r2SCAN+rVV10 run on La3NiSn in P63/mmc, (10-10) surface, 12.8 Å film finished: density of states within about 0.2 eV of the Fermi energy = 1.038 states/eV per atom
GW (G0W0@r2SCAN) run on ilmenite MgO3Ti, Be_Mg center, 1/8 substitution finished: theoretical largest energy gap near the Fermi level = 5.628 eV, theoretical HOMO-LUMO energy gap ΔE_HL = 5.628 eV; vs lab value: undoped MgO3Ti (R-3): band gap = 3.7 eV (298 K)
r2SCAN+D3(BJ)-ATM run on MgZn4Se4Te in Imm2, (010) surface, 8.2 Å film (remark: doubtful: it includes the strain energy of another functional's geometry) finished: surface energy per unit area = 0.50 J/m²
PBEsol run on Rb2VCl5Br in I4mm, Cr substituting for V, 1 in 4 finished: density of states within about 0.4 eV of the Fermi energy = 0.437 states/eV per atom, DOS spin polarization near E_F = 96.27 %, total spin moment per cell = 5 μ_B, largest single-site spin moment (m_max) = 2.469 μ_B
HSEsol run on Au2InTh, (110)-oriented film, ~12 Å thick, outermost Au replaced by Hg (remark: doubtful) finished: density of states within about 0.2 eV of the Fermi energy = 0.387 states/eV per atom
r2SCAN run on tetragonal Pd3Ta2 in I4/mmm, No. 139 finished: average volume per atom = 15.9 Å3/atom
r2SCAN run on MgAu3Zn4 in C2/m, (010) surface, 5.5 Å film finished: surface energy per unit area = 1.15 J/m²
OFR2 run on trigonal C3NbTi2 in P-3m1, No. 164 finished: density of states within about 0.2 eV of the Fermi energy = 0.278 states/eV per atom
HISS run on rhombohedral Bi2Se2Te in R3m, No. 160, two-dimensional crystal, 1 monolayer finished: theoretical band gap E_g = 1.58 eV; vs lab value: bulk Bi2Se2Te (alloy, R-3m): band gap = 0.25 eV (ARPES at 10-80 K)
OFR2 run on hexagonal FeGa2Zr6 in P-62m, No. 189, Pb_Ga center, 1/6 substitution finished: density of states within about 0.4 eV of the Fermi energy = 1.066 states/eV per atom
HISS run on hexagonal In3Ir2Mg3Rh in P-62m, No. 189, (10-10) face, 6.6 Å slab finished: theoretical band gap E_g = 0.00 eV
EAM (force field) run on orthorhombic AgAu in Pmma, No. 51, (001) face, 10.0 Å slab finished: surface energy per unit area = 1.19 J/m²
r2SCAN+D3(BJ)-ATM run on Rb2MgCdF6 in Fm-3m, (110) surface, 6.0 Å film finished: surface energy per unit area = 1.00 J/m²
HISS run on monoclinic Al7CaNi5 in C2, No. 5, Si_Al center (next to 6 Al and 4 Ni), 1/14 substitution finished: density of states within about 0.4 eV of the Fermi energy = 0.296 states/eV per atom
MACE-MPA-0 (machine-learned potential) run on Pt, (311) face, 3.5 Å slab finished: surface energy per unit area = 1.79 J/m²; vs lab value: Pt (Fm-3m): mean surface energy = 2.28 J/m² (at the melting point)
r2SCAN run on monoclinic AuBaCaClO2 in P2/m, No. 10 finished: formation energy per atom = -2.30 eV atom⁻¹